Compound, Symmetry, Case, Theory, Remark, V/N [Å^3/atom], experiment
ordered In0.5Ga0.5S, R3m, -, PET-OMAD-S+D3(BJ) (machine-learned potential), -, 22.2, -
rhombohedral lanthanum orthoferrite, -, "biaxial ε∥ = -1.5%, (0001) plane", PBE, -, 12.1, "unstrained LaFeO3 (Pnma): volume = 12.10 Å³/atom (50 K, diffraction)"
fcc scandium dihydride, -, "biaxial ε∥ = +3%, (001) plane", r2SCAN, -, 9.4, unstrained ScH2 (Fm-3m): volume = 9.12 Å³/atom (diffraction)
HfZr2TiO8, Cmm2, "biaxial ε∥ = +0.8%, (001) plane", PBE, -, 12.5, -
Ta2Mo2O11, R-3m, at p = 8 GPa, r²SCAN+D3(BJ)-ATM, -, 13.0, -
CsI, Fm-3m, +1.5% biaxial strain in the (001) plane, MACE-MPA-0 (machine-learned potential), -, 59.5, unstrained CsI (Pm-3m): volume = 47.62 Å³/atom (diffraction)
antiperovskite Ca3SnO, -, uniaxially strained by +0.75% along [001], r²SCAN+rVV10, -, 22.4, unstrained Ca3SnO (Pm-3m): volume = 22.59 Å³/atom (diffraction)
Ge5Se4Te, C2/m, at 1.5 GPa, r2SCAN, -, 22.5, -
RbH8AlN4, P4/n, -, PBEsol, -, 9.4, volume = 10.55 Å³/atom (diffraction)
VTaSi2, Pmmm, -, PBEsol, -, 14.1, -
Ni2In3, P-3m1, "biaxial ε∥ = -1%, (0001) plane", PET-OMat-S (machine-learned potential), -, 17.9, unstrained Ni2In3 (P-3m1): volume = 17.65 Å³/atom (diffraction)
simple cubic arsenic, -, -, LDA, -, 19.1, "As (R-3m): volume = 21.33 Å³/atom (78 K, diffraction)"
TiZrO4, Pmn21, -, r2SCAN, -, 11.7, -
B4N3P, Amm2, -, r²SCAN+rVV10, -, 10.5, -
B7N6P, I-4m2, -, PET-OMAD-S (machine-learned potential), -, 6.5, -
Hg2STe, R3m, -, Stillinger-Weber (force field), -, 29.0, -
ScCu2InO4, P-3m1, -, WC, -, 13.2, -
CoMn, P-3m1, -, MACE-MPA-0 (machine-learned potential), -, 10.7, -
cubic ZrO2, Fm-3m, -, revPBE, -, 11.2, volume = 11.34 Å³/atom (diffraction)
Zr2CN, Pmmm, -, PBE, -, 12.6, -
manganese bismuth, P63/mmc, -, AM05, -, 21.7, -
Pb2BiVO6, P4/mmm, -, PBEsol, not the ground state, 14.0, Pb2BiVO6 (Pc): volume = 16.36 Å³/atom (diffraction)
ordered MnSe0.5Te0.5, P3m1, -, PBE, not the ground state, 29.1, -
NbZrCN, P4/mmm, uniaxially strained by -1.5% along [100], PBEsol, -, 11.3, -
purple plague (AuAl2), Fm-3m, -, PBEsol, -, 18.1, volume = 18.00 Å³/atom (diffraction)
La2PtIn5Ga5, I-4m2, -, PET-OMat-S (machine-learned potential), -, 24.5, -
ordered In0.4Ga0.6As, R3m, "biaxial ε∥ = +2%, (0001) plane", PBEsol, -, 25.6, -
GaAlO3, R3c, "biaxial ε∥ = -1.5%, (10-10) plane", PBEsol, -, 8.9, -
Pt2PdNiSi4, Pm, "biaxial ε∥ = -2%, (100) plane", PBEsol, -, 13.8, -
BiSbSeTe2, R3m, -, PBE+D3(BJ), -, 30.7, -
yttrium monoxide, F-43m, "biaxial ε∥ = -1%, (110) plane", PBE, -, 18.3, -
InScO3, R3c, -, MACE-MPA-0 (machine-learned potential), -, 12.6, -